First-principles data

Crystal  Space group  Case  Theory  Result  lab value
BaSr<sub>2</sub>P<sub>2</sub>O<sub>8</sub>  R-3m, rhombohedral  -  TPSS  calculated widest gap near the Fermi level 5.435 eV; calculated gap between filled and empty levels 5.435 eV  -
TaNbRu<sub>6</sub>  C2/m, monoclinic  neutral point defect V<sub>Ta</sub>, supercell of 32 atoms  r2SCAN  mean outward shift of the defect site's first shell of neighbours -0.087 Å; largest shift of a host atom 0.123 Å  -
Ti<sub>2</sub>SiGe  Pm, monoclinic  neutral point defect V<sub>Si</sub> (site 4 of 4), supercell of 32 atoms  PBEsol  density of states within about 0.4 eV of the Fermi level 0.671 states/eV per atom  -
Bi<sub>2</sub>O<sub>2</sub>Se  I4/mmm, tetragonal  -  MACE-MPA-0+D3(BJ) (machine-learned potential)  volume 18.5 Å³/atom  volume = 18.49 Å³/atom (diffraction)